First-principles data

With DFT-PBEsol, we obtain for nine-layer rhombohedral BaRuO3 (+0.8% uniaxial strain parallel to [0001]) a cell volume per atom of 13.5 Å³/atom. Experiment gives unstrained BaRuO3 (R-3m) a volume of 13.78 Å³/atom (diffraction).
Calculations on SiC [C2/m] (-3.6% uniaxial strain parallel to [100]) with OFR2 yield a cell volume per atom of 10.6 Å³/atom. Measurements on unstrained SiC (R3m) find a volume of 10.33 Å³/atom (diffraction).
With SevenNet-l3i5 (machine-learned potential), we obtain for Ga4PAsSb2 [P-4m2] a cell volume per atom of 25.7 Å³/atom.
With AM05, we obtain for Mn3Rh [Pm-3m] a cell volume per atom of 11.2 Å³/atom.
With r2SCAN+D3(BJ)-ATM, we obtain for anti-CdI2-type Ti2O a cell volume per atom of 12.0 Å³/atom.
Calculations on Ra3SrO4 [Cmmm] with HISS+SOC yield a cell volume per atom of 21.5 Å³/atom.
Calculations on Rb2TeSOF4 [Cm] with SevenNet-l3i5+D3(BJ) (machine-learned potential) yield a cell volume per atom of 19.6 Å³/atom.
With TM, we obtain for TaHfWMo [F-43m] a cell volume per atom of 17.3 Å³/atom.
Calculations on Mg2NiCu3 [R-3m] with DFT (LDA) yield a cell volume per atom of 13.1 Å³/atom.
Calculations on K2NbBiO6 [Fm-3m] with DFT-PBEsol yield a cell volume per atom of 13.5 Å³/atom.
Calculations on Ba2Sr7CaMg2 [I4mm] with MACE-MPA-0 (machine-learned potential) yield a cell volume per atom of 49.0 Å³/atom.
Calculations on BN [Fmm2] with r2SCAN+rVV10 yield a cell volume per atom of 8.9 Å³/atom. When BN (F-43m) is measured, the volume is 5.91 Å³/atom (diffraction).
Calculations on Al2Ga2SbAs3 [Pmm2] with DFT (LDA) yield a cell volume per atom of 23.7 Å³/atom.
With SG4, we obtain for ecandrewsite (ZnTiO3) (+2.4% isotropic strain within the (0001) plane) a cell volume per atom of 10.6 Å³/atom.
Calculations on Ca3MgPBiI2 [Pm] with DFT-PBEsol yield a cell volume per atom of 30.9 Å³/atom.
Calculations on CB4Cl6O [R3m] (under 4.5 GPa) with vdW-DF2 yield a cell volume per atom of 18.0 Å³/atom. When CB4Cl6O (R3m) at ambient pressure is measured, the volume is 22.69 Å³/atom (292 K, diffraction).